Simulation summary

Al$_{4}$Cu$_{2}$NiPt [Pmmm, no. 47], (001)-plane biaxial strain: -2% | GGA-PBEsol | lattice parameter along the a axis: 2.953 Å | length of lattice vector b: 5.723 Å | cell length c: 6.117 Å | volumetric mass density: 7.853 g/cm3 | nearest-neighbor distance averaged over all atoms: 2.538 Å | distance from aluminum to the closest atom in its first coordination shell: 2.514 Å
Al$_{4}$Cu [Ccce, no. 68], under an applied pressure of 5 GPa | GGA-PBEsol | DOS near E$_{F}$ (about ±0.2 eV): 0.316 states/eV per atom
Pb$_{3}$SSe$_{2}$ [P-3m1, no. 164] | PET-MAD-S 1.6 (machine-learned potential) | incompressibility: 50 GPa
SSeW [P3m1, no. 156], (0001)-plane biaxial strain: +2.4% | PBE+D3(BJ) | volume per atom: 19.3 Å³/atom
LiMnSeTe [Cm, no. 8] | PET-OMat-S (machine-learned potential) | volume per atom: 26.2 Å³/atom
arsenopyrite iron arsenic sulfide, (100)-plane biaxial strain: +1% | PET-MAD-S 1.6 (machine-learned potential) | energy difference ΔE with respect to the unstrained lattice: 3.359 meV per atom | mean biaxial stress (tension positive): 3.648 GPa
ilmenite CdTiO3 [R-3] | GGA-PBEsol | volumetric mass density: 5.908 g/cm3 | nearest-neighbor distance averaged over all atoms: 1.950 Å | lattice parameter along the a axis: 5.237 Å | cell length c: 14.79 Å | shortest Cd nearest-neighbor distance: 2.207 Å [measured: density 5.8 g/cm³ (ilmenite), a = 5.26, c = 14.94 Å (E2_2 (ilmenite type))]
CsBe2BO3F2 [R32] | GLLB-SC | computed lowest direct band-gap energy E$_{dir}$: 10.88 eV [measured: optical gap 8.23 eV (UV absorption edge)]